{"compound": "rhombohedral lead niobate", "space_group": "No. 160", "method": "HSE06 hybrid DFT", "V/N [Å³/atom]": 13.9, "experiment": "volume = 13.62 Å³/atom (diffraction)"}
{"compound": "BaAg4TeSe2", "space_group": "No. 166", "method": "r2SCAN+rVV10", "incompressibility [GPa]": 54}
{"compound": "NaC2N3", "space_group": "No. 5", "method": "r2SCAN meta-GGA", "shear modulus of elasticity [GPa]": 20, "E [GPa]": 52}
{"compound": "barium tetraborate (BaB4O7)", "space_group": "No. 5", "method": "r2SCAN with spin-orbit coupling", "r2SCAN VBM valley splitting [meV]": 0.000}
{"compound": "vacancy-ordered double perovskite rubidium hexachlorohafnate", "method": "HSE06 hybrid DFT", "calculated electronic band gap [eV]": 5.49}
{"compound": "ScTi3Mn2Fe6", "space_group": "No. 156", "system": "j: 0.57, double counting: fixed, kelvin: 600", "method": "PBEsol+DMFT at 600 K with J = 0.57 eV and a fixed double counting", "proportion of states on the magnetic ions at the poorer edge of the DMFT band gap, defined as 0 if the gap is absent or set by a broad band [%]": 0.0}
{"compound": "KVWF6", "space_group": "Cm", "method": "r2SCAN+U", "volumetric mass density [g/cc]": 4.58, "formation energy with respect to competing phases [meV atom⁻¹]": 99}
{"compound": "Zr3N2S2Cl2", "space_group": "No. 164", "method": "HSE06 hybrid DFT", "calculated electronic band gap [eV]": 1.85}
{"compound": "Rb2KCuSe2", "space_group": "No. 160", "method": "DFT (PBEsol)", "enthalpy of formation [eV/atom]": -0.85}
{"compound": "KOsO2F2", "space_group": "No. 127", "method": "r2SCAN+rVV10", "V/N [Å³/atom]": 14.5}
{"compound": "Cs2TlTaSe4", "space_group": "No. 121", "method": "r2SCAN+rVV10", "shear modulus of elasticity [GPa]": 5, "E [GPa]": 13}
{"compound": "RbRu2O5F", "space_group": "No. 109", "method": "r2SCAN meta-GGA", "enthalpy of formation [eV/atom]": -1.46}